| Crystal | Space group | System | experimental value | Functional | Remark | Result |
|---|---|---|---|---|---|---|
| ordered Ge0.75Si0.25 | P3m1, no. 156 | - | - | PET-MAD-S 1.6 (machine-learned potential) | without LO-TO splitting | maximum zone-center phonon frequency (no LO-TO splitting) 392 1/cm |
| MgNi2F8 | I422 | - | - | r2SCAN | - | calculated k-mesh bandgap (can be wider than the actual bandgap, values under 0.1 eV given as 0) 1.46 eV |
| FePtNi6 | P4/mmm, no. 123 | - | - | PBE | - | net magnetic moment μ 0.87 Bohr magnetons per atom |
| cubic ZrO2 | - | - | volume = 11.34 Å³/atom (diffraction) | SCAN | - | V/N 10.9 Å³ per atom |
| HgCd5Se2Te4 | P3m1, no. 156 | - | - | Stillinger-Weber (force field) | - | stiffness matrix element C44 19.23 GPa; Poisson's ratio (Voigt–Reuss–Hill average) 0.299; longitudinal wave velocity of the polycrystalline aggregate 3.446 km/s; S-wave velocity of the polycrystalline material 1.844 km/s; Debye temperature ΘD from the average sound velocity 193.5 K |
| AgCuSn | P3m1, no. 156 | - | - | PBE | - | V/N 19.0 Å³ per atom |
| CaCdSn2 | P4/mmm | +2.4% biaxial strain in the (001) plane | - | PBE | - | electronic density of states near the Fermi level (within about 0.2 eV) 0.424 states/eV per atom; total energy per atom referenced to zero strain 5.922 meV/atom; average in-plane normal stress (+ tensile, − compressive) 1.712 GPa |
| SrPd2AsBi | I4mm, no. 107 | - | - | r2SCAN | - | V/N 23.0 Å³ per atom |